HgTaS2 (P63/mmc, hexagonal) | r²SCAN | atomic volume 22.6 A^3/atom
Mn3SnC (Pm-3m, cubic) | r²SCAN | atomic volume 13.7 A^3/atom
Pb2Sb2Te5 (P-3m1) | r2SCAN+rVV10 | atomic volume 33.4 A^3/atom
TlPbO2Cl (P21/m, monoclinic) | HSE | atomic volume 23.9 A^3/atom
NdInSb2 (Cmcm), no spin | r2SCAN+rVV10 | atomic volume 30.3 A^3/atom
Ca2LaMn2O7 (I4mm) | r2SCAN+U | atomic volume 11.9 A^3/atom
CeRhSi2 (Cmcm) | r²SCAN | atomic volume 18.5 A^3/atom
Ca2As (I4/mmm, tetragonal) | r2SCAN+rVV10 | atomic volume 26.9 A^3/atom
Na2TiTeO6 (R3) | r²SCAN | atomic volume 12.4 A^3/atom
LaCu5Ga3 (Cmcm, orthorhombic) | r²SCAN | atomic volume 16.2 A^3/atom
LiAlF4 (C2221, orthorhombic) | r²SCAN | atomic volume 10.8 A^3/atom
TaBeB (P63/mmc, hexagonal) | GGA-PBE | atomic volume 10.0 A^3/atom
CaMgRhH6 (F-43m, cubic) | r²SCAN | atomic volume 9.1 A^3/atom
MgSiO2(OH)2 (Pm, monoclinic) | HSE06+D3 | atomic volume 7.0 A^3/atom
PdPtAg2 (R-3m, rhombohedral) | r2SCAN+rVV10 | atomic volume 15.7 A^3/atom
Na2TcI6 (R-3, rhombohedral) | r2SCAN+rVV10 | atomic volume 35.6 A^3/atom
Ti3PtB4 (Pmmm, orthorhombic) | GGA-PBE | atomic volume 10.4 A^3/atom
UPd2Cd2 (I4/mmm) | r²SCAN | atomic volume 19.5 A^3/atom
RbVBr3 (P63/mmc) | GGA-PBE | atomic volume 31.4 A^3/atom; vs measured: volume 29.85 Å³/atom (diffraction)
FeNiSi4 (R-3m, rhombohedral), spin polarisation off | GGA-PBE | atomic volume 13.1 A^3/atom
Mn2CoNiGe2 (Pmc21) | r²SCAN | atomic volume 13.4 A^3/atom
LiScTiO4 (I-4m2, tetragonal) | r²SCAN | atomic volume 10.7 A^3/atom
NdNiGa (Pnma, orthorhombic), spin polarisation off | GGA-PBE | atomic volume 19.4 A^3/atom
RbNaFeO(PO4) (P21/m) | r²SCAN | atomic volume 16.4 A^3/atom
LiZrSe2 (P-3m1, trigonal) | r²SCAN | atomic volume 20.2 A^3/atom
LiOCN (R3m, rhombohedral) | HSE | atomic volume 11.1 A^3/atom
NaHg3O3Cl (R-3) | r2SCAN+rVV10 | atomic volume 18.7 A^3/atom
KFe2F5 (I4/mmm, tetragonal) | r2SCAN+U | atomic volume 18.9 A^3/atom
Cs5AuSe2 (Imm2) | HSE | atomic volume 57.3 A^3/atom
NiMnO2 (Fd-3m) | r2SCAN+U | atomic volume 10.0 A^3/atom
Mg2CdSb2 (P-3m1) | r2SCAN+rVV10 | atomic volume 26.6 A^3/atom
SmIr2Ge2 (P4/nmm, tetragonal) | r²SCAN | atomic volume 18.1 A^3/atom